Simulation summary

At the DFT (PBEsol) level, IrAl2 (P4/mmm) (+0.5% uniaxial strain along [110]) shows a DOS within ~0.2 eV of EF of 0.326 states/eV per atom, an average electron speed at the Fermi level of 8.375 10⁵ m/s, a strain energy per atom of 0.136 meV/atom and an axial stress under uniaxial loading (tensile positive) of 0.541 GPa.

At the optB88-vdW level, antifluorite sodium monoxide (remark: doubtful) shows a hole effective mass mh* harmonically averaged over directions of 1.222 m₀.

Experimentally, AlAs (F-43m) has a volume of 22.67 Å³/atom (diffraction). At the optB88-vdW level, zinc-blende AlAs (F-43m) shows an atomic volume of 24 A^3/atom.

Experiment gives KNO3 (R3m) a volume of 15.53 Å³/atom (298 K, diffraction). At the LAK level, KNO3 (R3m) (remark: doubtful: it relaxed to a cell whose proportions differ from the given one's by over 8%) shows an atomic volume of 14 A^3/atom.

According to revPBE+D3(BJ), magnesium metagermanate (MgGeO3) (P4mm) (at 1 GPa) (remark: doubtful) has a hole effective mass mh* harmonically averaged over directions of 1.181 m₀.

According to PBE+D3(BJ), Be4I5Br3 (P1) (-0.5% biaxial strain in the (001) plane) (remark: doubtful) has a hole effective mass mh* harmonically averaged over directions of 2.630 m₀.

According to DFT (PBE), Ga3AlO6 (R3) has an atomic volume of 10 A^3/atom.

According to DFT (PBE), Ca2Co10Bi3 (R3m) has an atomic volume of 16 A^3/atom.

According to Stillinger-Weber (force field), Cd6S3SeTe2 (P3m1) (-0.75% uniaxial strain along [11-20]) has a strain energy per atom of 0.370 meV/atom and an axial stress under uniaxial loading (tensile positive) of -0.537 GPa.

In the lab, Ni2Ge (NiAs type, P63/mmc) at ambient pressure shows a = 3.96 Å. At the DFT (PBE) level, dinickel germanide (Ni2Ge) (P63/mmc) (at 5 GPa) shows a unit-cell edge length a of 3.997 Å, a c of 5.040 Å, a ρ_calc of 9.052 g/cc, a mean distance to the closest neighbouring atom of 2.378 Å, a d_min(Ge–first shell) of 2.307 Å and a longest center-to-vertex distance in the Ge coordination polyhedron of 2.629 Å.

When GaAs (F-43m) is measured, the volume is 22.59 Å³/atom (diffraction). According to DFT (LDA), gallium monoarsenide (GaAs) (R-3m) has an atomic volume of 22 A^3/atom.

At the MS2 level, Ti2SiGe (Pmmm) (remark: doubtful: it includes the strain energy of another functional's geometry) shows a formation energy per atom of -0.5 eV/atom.

At the PBE+D3 level, Cs2SnZnBr6 (I4/m) (remark: doubtful) shows a hole effective mass mh* harmonically averaged over directions of 0.592 m₀.

According to MACE-MPA-0 (machine-learned potential), In5BN6 (Pmm2) has a minimum optical phonon frequency ω_min at the Γ point (imaginary modes negative) of -512.6 1/cm.

At the SevenNet-l3i5 (machine-learned potential) level, CoCu (P-6m2) (-2.4% biaxial strain in the (11-20) plane) shows a strain energy per atom of 12.22 meV/atom and a half-trace of the in-plane stress tensor (compression negative) of -6.651 GPa.

According to AM05, collapsed tetragonal CaFe2As2 (I4/mmm) has a DOS within ~0.2 eV of EF of 0.511 states/eV per atom.

At the DFT (PBE) level, RuPdGe (P4/nmm) (+3% biaxial strain in the (001) plane) shows a DOS within ~0.2 eV of EF of 1.233 states/eV per atom, a DOS spin polarization near EF of -6.28 %, a max. atomic spin moment ms of 0.269 μ_B, a strain energy per atom of 7.386 meV/atom and a half-trace of the in-plane stress tensor (compression negative) of 2.423 GPa.

According to DFT (PBEsol), WNiP2 (P-3m1) has a DOS within ~0.2 eV of EF of 0.241 states/eV per atom.

According to r2SCAN+rVV10, Sc4C2Ge (R3m) has a DOS within ~0.2 eV of EF of 0.422 states/eV per atom.

At the DFT (PBE) level, Pd2Si (Fm-3m) (+1.5% biaxial strain in the (001) plane) (remark: without LO-TO splitting) shows a maximum zone-center phonon frequency (no LO-TO splitting) of 303 1/cm.

According to PBE+U, K8Cu3Co2O10 (Cm) has a total magnetic moment per atom of 0.2 μ_B/atom.

According to PBEsol+D3, Ge3Si3N8 (Imm2) (+2.25% uniaxial strain along [100]) (remark: doubtful) has a hole effective mass mh* harmonically averaged over directions of 0.749 m₀.

According to PET-OMat-S (machine-learned potential), ScInN2 (P-3m1) has a B0 of 177 GPa.

At the DFT (PBE) level, MgGa2As2 (Cmmm) (remark: doubtful: it includes the strain energy of another functional's geometry) shows a formation energy per atom of 0.2 eV/atom.

According to DFT (PBE), In3GaO6 (R3) (+1.6% biaxial strain in the (10-10) plane) (remark: doubtful) has a hole effective mass mh* harmonically averaged over directions of 1.495 m₀.

At the rigid-ion Morse (force field) level, BaSrTi2O6 (P4mm) (-2% biaxial strain in the (110) plane) (remark: doubtful) shows a strain energy per atom of 11.39 meV/atom and a half-trace of the in-plane stress tensor (compression negative) of -7.547 GPa.

At the DFT (PBEsol) level, Hf3ZrCN3 (R3m) (remark: doubtful: it includes the strain energy of another functional's geometry) shows a formation energy per atom of -1.7 eV/atom.

According to DFT (PBE), low-temperature lithium orthoarsenate (+0.5% biaxial strain in the (001) plane) has a hole effective mass mh* harmonically averaged over directions of 3.040 m₀, a strain energy per atom of 0.147 meV/atom and a half-trace of the in-plane stress tensor (compression negative) of 0.704 GPa.

According to DFT (PBEsol), NiCuIn3 (P3m1) has an atomic volume of 18 A^3/atom.

In the lab, unstrained CuGaS2 (I-42d) shows a band gap of 2.43 eV. At the DFT (LDA) level, chalcopyrite copper thiogallate (I-42d) (+2.4% biaxial strain in the (100) plane) shows a computed smallest direct gap of 0.678 eV.

At the DFT (LDA) level, a sheet of HfSSe shows a unit-cell edge length a of 3.620 Å, a unit-cell edge length b of 18.80 Å, a mean distance to the closest neighbouring atom of 2.546 Å and a thickness between the outermost atoms of 3.173 Å.

At the PBE+U level, BaSrNiF6 (Aea2) shows an atomic volume of 17 A^3/atom.